Computed values

ThNb2Si2C (space group P4/mmm)
functional: DFT (r2SCAN)
ρ: 7.79 g cm⁻³
E$_{hull}$ (compound itself excluded from the hull): 35 meV per atom
cohesive energy (E$_{coh}$): 6.63 eV/atom
density of states at the Fermi energy: 0.55 per eV per atom

orthorhombic DyRuSi (space group Pnma, orthorhombic)
functional: DFT (r2SCAN)
volume: 17.7 Å³ per atom

rhombohedral BaHgO$_{2}$ (space group R$\bar{3}$m, rhombohedral), K$_\text{Ba}$
functional: r²SCAN, against HSE06's band edges
dopant acceptor ionisation energy from the valence-band edge: 0.89 eV
deepest defect level measured from the nearest band edge: 0.89 eV

Al/AlP(3 ML)/GaP(110)
functional: our DFT code (LDA)
Schottky barrier height for electrons: 1.97 eV
log₁₀ of the areal density of midgap states: 13.01 per eV and cm²
interfacial work of separation: 2.12 J m⁻²

hexagonal SrTaAsS (space group P6$_{3}$mc, hexagonal)
functional: hybrid DFT (HSE06)
theoretical bandgap: 0.31 eV

Si grown at 900 °C and doped with In to 10^18 cm⁻³
functional: our DFT code (r²SCAN)
remark: an upper limit
log10 of the compensating charge concentration in cm⁻³: 12

orthorhombic AcAl$_{11}$SiO$_{17}$N$_{2}$ (space group Cmc2$_{1}$, orthorhombic)
functional: DFT (r2SCAN)
magnetic moment per atom: 0.00 μ_B/atom

single Sn dopant in the polar phase of HfO$_{2}$ at a relative chemical potential Δμ(O) of −2 eV
functional: our DFT code (r²SCAN, Freysoldt)
remark: Fermi level 2 eV below the conduction edge
formation energy E$_{f}$: 0.489 eV

monoclinic BaBe$_{3}$Se$_{4}$ (space group C2/m, monoclinic)
functional: r²SCAN+rVV10
ρ: 4.52 g cm⁻³
cohesive energy (E$_{coh}$): 4.31 eV/atom

hexagonal PrNiP (space group P6$_{3}$/mmc, hexagonal), element: Ni
functional: r²SCAN, with a core hole
mean Ni 2p3/2 core-level binding energy from core-hole calculations: 852.45 eV
maximum Ni 2p3/2 BE difference between sites: 0.00 eV

SnS with 30% SnSe, doped with 10^18.4 cm⁻³ Na, grown at 300 °C with anion share 1
functional: HSE (33% exact exchange) defect energies in mass action
remark: an upper limit
log10 of the compensating charge concentration in cm⁻³: 12

GaSe with Cd impurities at 10^17.75 cm⁻³, grown at 900 °C under conditions corresponding to 1 on a scale from anion-poor (0) to anion-rich (1)
functional: VASP (PBEsol with hybrid band edges)
log10 of the hole concentration in cm⁻³: 16.46
acceptor binding energy: 0.177 eV
solute supersaturation Δμ: -0.0853 eV

rhombohedral RbLaSe$_{2}$ (space group R$\bar{3}$m, rhombohedral)
functional: r²SCAN+rVV10
formation enthalpy: -2.09 eV/atom

cubic K$_{2}$TaAsO$_{6}$ (space group Fm$\bar{3}$m, cubic)
functional: DFT (r2SCAN)
ρ: 6.28 g cm⁻³
cohesive energy (E$_{coh}$): 5.11 eV/atom

hexagonal BaBeSi(10$\bar{1}$2) slab (space group P6$_{3}$/mmc, hexagonal)
functional: DFT-PBE
E$_{vac}$ − E$_{F}$: 2.75 eV

zeolitic SiO$_{2}$ of FER topology under 2 bar at 290 K
functional: PBE-D3(BJ)
excess energy over the quartz structure: 10.3 kJ/mol per T

orthorhombic LiSr$_{2}$Cu$_{3}$Se$_{4}$ (space group Pmn2$_{1}$, orthorhombic)
functional: hybrid DFT (HSE06)
theoretical bandgap: 1.96 eV

monoclinic PtIrCl$_{7}$F (space group C2, monoclinic), no spin
functional: r²SCAN+rVV10
ρ: 4.67 g cm⁻³
cohesive energy (E$_{coh}$): 3.12 eV/atom

2H-CdI$_{2}$ (space group P$\bar{3}$m1, trigonal)
functional: r²SCAN+rVV10
volume: 35.9 Å³ per atom
experimental value: CdI2 (P3m1): volume 35.45 Å³/atom (diffraction)

hexagonal LaRh$_{6}$InGe$_{3}$ (space group P$\bar{6}$m2, hexagonal)
functional: DFT (r2SCAN)
volume: 16.5 Å³ per atom

orthorhombic TlBF$_{4}$ (space group Pnma, orthorhombic)
functional: r²SCAN+rVV10
stabilisation energy of the self-trapped hole relative to the delocalised hole: 1.54 eV
position of the hole polaron level relative to the valence band edge: 3.47 eV
activation energy for hole hopping: 0.59 eV

TiN on 1.8 nm HfO2 and 0.7 nm SiO2, oxygen plane with 3 N
functional: our DFT code (LDA)
gate-source threshold voltage: 0.0413 V
channel sheet carrier density: 10.4 10¹²/cm²
Φ$_{m}$,eff: 4.25 eV
interfacial work of separation: 7.79 J m⁻²

orthorhombic GaCl$_{2}$ (space group Pnna, orthorhombic)
functional: r²SCAN+rVV10, averaged at 300 K
avg. m$_{h}$*: 2.72 m0

tetragonal SrO$_{2}$ (space group I4/mmm, tetragonal), compare: structure
functional: DFT-PBEsol
GGA-PBEsol bandgap E$_{g}$: 2.75 eV